We ran LDA on Sb substituting for W (next to 6 Se) in WMoSeTe3 (P3m1) (12.5% Sb) (remark: doubtful) and found that its total spin moment m$_s$ of the cell is 0.084 μ_B and its highest spin moment of any atom is 0.020 μ_B.
When neutral V$_{Mo}$ (next to 2 Ag, 1 Al, 10 Mo and 1 Pt) in AlAg$_2$PtMo$_{12}$ (P2/m, No. 10) (32-atom cell, from the pure elements) is calculated with HSE06 (remark: doubtful: it includes the strain energy of another functional's geometry), the formation energy is 2.88 eV.
We ran MACE-MPA-0 (machine-learned potential) on Au$_{Cu}$ in Cu$_4$YMg (F-43m, No. 216) (1 in 16) and found that its ΔE$_{sub}$ is -0.65 eV.
We ran r2SCAN+D3(BJ) on a 2D sheet of WTaS$_3$Se (Pm, No. 6) (2 layers) (remark: doubtful) and found that its electron work function is 5.69 eV.
When Au$_3$Sb (Pmmn, No. 59) is calculated with LDA, the density of states within about 0.4 eV of the Fermi energy is 0.332 states/eV per atom.
When InNi$_3$ (Pm-3m, No. 221) is calculated with LDA, the density of states within about 0.2 eV of the Fermi energy is 1.397 states/eV per atom, the average v$_F$ is 1.960 10⁵ m/s and the highest spin moment of any atom is 0.000 μ_B.
We ran MACE-MPA-0 (machine-learned potential) on Co$_{16}$Ru$_3$FeZr$_4$ (P-43m, No. 215) and found that its polycrystalline transverse sound velocity is 2.866 km/s and its Debye characteristic temperature from elastic data is 406.4 K.
We ran GGA-PBEsol on SnCo$_8$Ta$_3$ (R3m, No. 160) and found that its V/N is 12.3 Å³ per atom.
We ran GGA-PBEsol on AgInSe2 (Pna21) and found that its V/N is 27.3 Å³ per atom. As measured, AgInSe2 (I-42d) has a volume of 27.27 Å³/atom (diffraction).
We ran r2SCAN+rVV10 on neutral Zn$_{Mg}$ in ordered Mg$_{0.5}$Zn$_{0.5}$O (P-4m2, No. 115) (32-atom cell) and found that its computed largest energy gap near the Fermi level is 2.095 eV and its computed HOMO-LUMO gap is 2.095 eV. Experiment gives Mg0.5Zn0.5O (alloy) a band gap of 4.5 eV (film).
When Sn$_2$Pb$_2$S$_3$Te (Amm2, No. 38) is calculated with r2SCAN+rVV10+SOC, the E$_{form}$ is -0.50 eV atom⁻¹.
We ran r2SCAN+D4 on Se$_{O}$ in gahnite (zinc aluminate) (1 in 16) and found that its ΔE$_{sub}$ is 6.61 eV.